Simulation summary

With PBEsol, we obtain for ZrGe3O8 (P2/c, no. 13) (P2/c order with 25% unlike pairs) a mass density of 5.302 g/cm^3, an average distance from each atom to its closest neighbor of 1.915 Å, a unit-cell parameter a of 5.349 Å, a b of 10.78 Å, a c of 5.430 Å and a lattice parameter β (conventional cell) of 119.0 degrees.

When SrH2 (Pnma) is measured, the density is 3.27 g/cm³ (distorted PbCl2 type) and a = 6.382, b = 3.874, c = 7.322 Å (powder X-ray diffraction, on the paper's own axes). Calculations on orthorhombic strontium hydride with PBEsol yield a mass density of 3.471 g/cm^3, an average distance from each atom to its closest neighbor of 2.449 Å, a unit-cell parameter a of 6.247 Å, a b of 3.812 Å, a c of 7.201 Å and a ⟨d⟩ from the Sr site to its 9 NNs of 2.558 Å.

Calculations on GePb7 (P-43m, no. 215) with r2SCAN yield a mass density of 8.042 g/cm^3, an average distance from each atom to its closest neighbor of 2.872 Å, a unit-cell parameter a of 6.800 Å and a ⟨d⟩ from the Pb site to its 4 NNs of 2.968 Å.

With PBE, we obtain for KScTi2O6 (Amm2, no. 38) a mass density of 3.731 g/cm^3, an average distance from each atom to its closest neighbor of 1.962 Å, a unit-cell parameter a of 7.667 Å, a b of 5.490 Å, a c of 5.832 Å and a ⟨d⟩ from the Sc site to its 12 NNs of 2.697 Å.

Calculations on TiCo2Al (P4/mmm, no. 123) with PBE yield a mass density of 6.405 g/cm^3, an average distance from each atom to its closest neighbor of 2.530 Å, a unit-cell parameter a of 2.939 Å, a c of 5.784 Å and a ⟨d⟩ from the Ti site to its 12 NNs of 2.658 Å.

Calculations on In2AlP3 (P3m1) with PBEsol yield a mass density of 4.090 g/cm^3, an average distance from each atom to its closest neighbor of 2.450 Å, a unit-cell parameter a of 4.058 Å, a c of 9.949 Å and a ⟨d⟩ from the P site to its 4 NNs of 2.487 Å.

Calculations on BNbC2 (R3m, no. 160) with PBE yield a mass density of 5.141 g/cm^3, an average distance from each atom to its closest neighbor of 1.782 Å, a unit-cell parameter a of 3.058 Å, a c of 15.29 Å and a ⟨d⟩ from the Nb site to its 4 NNs of 2.049 Å.

In the lab, BaZrO3 (Pm-3m) shows a density of 6.26 g/cm³ (pycnometry) and a = 4.192 Å (cubic perovskite). With PBEsol, we obtain for cubic barium zirconate (Pm-3m, no. 221) a mass density of 6.290 g/cm^3, an average distance from each atom to its closest neighbor of 2.263 Å, a unit-cell parameter a of 4.180 Å and a ⟨d⟩ from the Ba site to its 4 NNs of 2.955 Å.

Experiment gives NiAl (Pm-3m) a density of 5.86 g/cm³ and a = 2.881 Å (B2). With PBE, we obtain for CsCl-type nickel monoaluminide a mass density of 5.879 g/cm^3, an average distance from each atom to its closest neighbor of 2.505 Å, a unit-cell parameter a of 2.892 Å and a shortest distance between nickel and a neighbouring atom of 2.505 Å.

Measurements on CuCl (F-43m) find a density of 4139 kg/m³, or 4.139 g/cm³. Calculations on rocksalt copper(I) chloride with PBEsol yield a mass density of 5.241 g/cm^3, an average distance from each atom to its closest neighbor of 2.503 Å, a unit-cell parameter a of 5.006 Å and a ⟨d⟩ from the Cu site to its 6 NNs of 2.503 Å.

Calculations on MgHgTe2 (P3m1) with PBEsol yield a mass density of 5.872 g/cm^3, an average distance from each atom to its closest neighbor of 2.798 Å, a unit-cell parameter a of 4.587 Å, a c of 7.452 Å and a ⟨d⟩ from the Te site to its 4 NNs of 2.804 Å.

Calculations on PbInNH2 (P-6m2, no. 187) with rev-vdW-DF2 yield a mass density of 5.987 g/cm^3, an average distance from each atom to its closest neighbor of 2.239 Å, a unit-cell parameter a of 3.544 Å, a c of 8.618 Å and a ⟨d⟩ from the Pb site to its 6 NNs of 2.367 Å.

Calculations on Sb3TeSe2 (P-3m1, no. 164) with PBE+D3(BJ) yield a mass density of 6.415 g/cm^3, an average distance from each atom to its closest neighbor of 2.890 Å, a unit-cell parameter a of 4.163 Å, a c of 22.45 Å and a ⟨d⟩ from the Sb site to its 6 NNs of 3.019 Å.

With PBE, we obtain for Ir2PtCoSi4 (Pm, no. 6) a mass density of 11.06 g/cm^3, an average distance from each atom to its closest neighbor of 2.379 Å, a unit-cell parameter a of 5.446 Å, a b of 3.381 Å, a c of 6.126 Å and a lattice parameter β (conventional cell) of 90.53 degrees.

Experimentally, HfO2 (phase not stated) has a density of 10.2 g/cm³. With PBEsol, we obtain for rutile hafnium oxide a mass density of 9.444 g/cm^3, an average distance from each atom to its closest neighbor of 2.076 Å, a unit-cell parameter a of 4.811 Å, a c of 3.198 Å and a ⟨d⟩ from the Hf site to its 6 NNs of 2.077 Å.

Calculations on TiSnS2Se2 (P3m1) with rev-vdW-DF2 yield a mass density of 4.767 g/cm^3, an average distance from each atom to its closest neighbor of 2.567 Å, a unit-cell parameter a of 3.630 Å, a c of 23.73 Å and a ⟨d⟩ from the Ti site to its 6 NNs of 2.529 Å.

With PBEsol, we obtain for Fe2AsI (P-6m2, no. 187) a mass density of 7.393 g/cm^3, an average distance from each atom to its closest neighbor of 2.423 Å and a unit-cell parameter a of 3.728 Å.

With rev-vdW-DF2, we obtain for CdGe2SnTe5 (P3m1) a mass density of 6.520 g/cm^3, an average distance from each atom to its closest neighbor of 2.947 Å, a unit-cell parameter a of 4.276 Å, a c of 16.31 Å and a ⟨d⟩ from the Cd site to its 6 NNs of 3.005 Å.

In experiments on RbCl (Fm-3m), the density is 2.76 g/cm³ (cubic, 298 K) and a = 6.54 Å (rock salt, 298 K). With r2SCAN, we obtain for B1 rubidium chloride a mass density of 2.776 g/cm^3, an average distance from each atom to its closest neighbor of 3.307 Å, a unit-cell parameter a of 6.614 Å and a ⟨d⟩ from the Rb site to its 6 NNs of 3.307 Å.

With PBE+D3(BJ), we obtain for Cd2ZnBr6 (P-3m1, no. 164) a mass density of 5.114 g/cm^3, an average distance from each atom to its closest neighbor of 2.744 Å, a unit-cell parameter a of 3.907 Å, a c of 18.91 Å and a ⟨d⟩ from the Br site to its 3 NNs of 2.744 Å.

Calculations on InGe (F-43m, no. 216) with PBEsol yield a mass density of 5.439 g/cm^3, an average distance from each atom to its closest neighbor of 2.649 Å, a unit-cell parameter a of 6.117 Å and a ⟨d⟩ from the In site to its 4 NNs of 2.649 Å.

With PBEsol, we obtain for ZrHfO4 (R-3m, no. 166) a mass density of 8.604 g/cm^3, an average distance from each atom to its closest neighbor of 2.185 Å, a unit-cell parameter a of 3.571 Å, a c of 17.50 Å and a ⟨d⟩ from the Hf site to its 8 NNs of 2.185 Å.

With PBEsol, we obtain for Co2FeTl (Fm-3m, no. 225) a mass density of 11.87 g/cm^3, an average distance from each atom to its closest neighbor of 2.580 Å, a unit-cell parameter a of 5.958 Å and a ⟨d⟩ from the Tl site to its 8 NNs of 2.580 Å.

Calculations on TiNbCN (R3m, no. 160) with r2SCAN yield a mass density of 6.626 g/cm^3, an average distance from each atom to its closest neighbor of 2.161 Å, a unit-cell parameter a of 3.081 Å, a c of 15.25 Å and a ⟨d⟩ from the Nb site to its 6 NNs of 2.212 Å.

Calculations on ZnSnN2 (F-43m) with PBE yield a mass density of 6.247 g/cm^3, an average distance from each atom to its closest neighbor of 2.062 Å and a unit-cell parameter a of 9.662 Å.

In the lab, Pd (Fm-3m) shows a density of 12.02 g/cm³ (wrought metal) and a = 3.887 Å (polycrystal, energy dispersive XRD). With PBE, we obtain for fcc palladium a mass density of 11.54 g/cm^3, an average distance from each atom to its closest neighbor of 2.788 Å, a unit-cell parameter a of 3.942 Å and a ⟨d⟩ from the Pd site to its 12 NNs of 2.788 Å.

With LDA, we obtain for Mg2SSe (R3m, no. 160) a mass density of 2.805 g/cm^3, an average distance from each atom to its closest neighbor of 2.456 Å, a unit-cell parameter a of 4.056 Å, a c of 19.90 Å and a ⟨d⟩ from the Mg site to its 4 NNs of 2.486 Å.

Calculations on LaAl6 (Pm-3m, no. 221) with r2SCAN yield a mass density of 2.275 g/cm^3, an average distance from each atom to its closest neighbor of 2.679 Å, a unit-cell parameter a of 6.033 Å and a ⟨d⟩ from the Al site to its 5 NNs of 2.540 Å.

With PBE, we obtain for CsRbSnCl6 (F-43m) a mass density of 3.078 g/cm^3, an average distance from each atom to its closest neighbor of 2.758 Å, a unit-cell parameter a of 10.59 Å and a ⟨d⟩ from the Sn site to its 6 NNs of 2.475 Å.

Calculations on Ti2TaVSe8 (Cmm2) with PBEsol yield a mass density of 6.142 g/cm^3, an average distance from each atom to its closest neighbor of 2.460 Å, a unit-cell parameter a of 8.642 Å, a b of 8.700 Å, a c of 6.900 Å and a ⟨d⟩ from the Se site to its 3 NNs of 2.503 Å.

With PBE, we obtain for CdGeNSb (P3m1, no. 156) a mass density of 5.812 g/cm^3, an average distance from each atom to its closest neighbor of 2.178 Å, a unit-cell parameter a of 3.969 Å, a c of 6.720 Å and an average distance from the Ge site to the atoms in its nearest-neighbour shell of 1.850 Å.

Calculations on ScGa2AlN4 (P4mm, no. 99) with PBE yield a mass density of 5.555 g/cm^3, an average distance from each atom to its closest neighbor of 2.061 Å, a unit-cell parameter a of 3.067 Å, a c of 8.499 Å and a ⟨d⟩ from the Ga site to its 6 NNs of 2.151 Å.